| Compound | Symmetry | System | Method | V/N [A^3/atom] | observed |
|---|---|---|---|---|---|
| Cu2ZnGeTe4 | I-42m | +1% biaxial strain in the (001) plane | GGA-PBEsol | 27 | - |
| rhombohedral CdI2 | R3m | - | SevenNet-l3i5+D3(BJ) (machine-learned potential) | 35 | volume 35.47 Å³/atom (diffraction) |
| monoclinic CdHg2Te3 | Cm | - | PET-OMAD-S (machine-learned potential) | 35 | - |
| hexagonal Zr6FeTe2 | P-62m | -1.5% uniaxial strain along [1-100] | GGA-PBEsol | 20 | - |
| rhombohedral MgS | R3m | - | PET-OMat-S (machine-learned potential) | 23 | MgS (Fm-3m): volume 17.61 Å³/atom (diffraction) |
| tetragonal Sc2GaN3 | I4/mmm | - | WC | 11 | - |
| tetragonal Cs4CuNiF8 | P4/mmm | - | PBE+U | 20 | - |
| face-centered cubic Pb | - | - | EAM (force field) | 30 | volume 30.33 Å³/atom (diffraction) |
| rhombohedral ScGaAl2O6 | R3 | +1.2% biaxial strain in the (10-10) plane | LDA | 9 | - |
| orthorhombic BaZn2As2 | Pnma | -3% uniaxial strain along [100] | PET-OMAD-S+D3(BJ) (machine-learned potential) | 21 | unstrained BaZn2As2 (Pnma): volume 23.19 Å³/atom (diffraction) |
| wurtzite AlN | - | - | revPBE+D3(BJ) | 10 | volume 10.43 Å³/atom (diffraction) |
| FeCo9 | P-6m2 | at 6 GPa | EAM (force field) | 11 | - |
| monoclinic SnGe2O6 | C2 | +1.2% biaxial strain in the (001) plane | PET-OMat-S (machine-learned potential) | 16 | - |
| monoclinic Na3Co3GeO8 | P2/m | - | GGA-PBEsol | 10 | - |
| cubic PtPdSi | F-43m | -1.5% uniaxial strain along [001] | r²SCAN | 15 | - |
| rhombohedral HfZrN2 | R3m | - | GGA-PBE | 15 | - |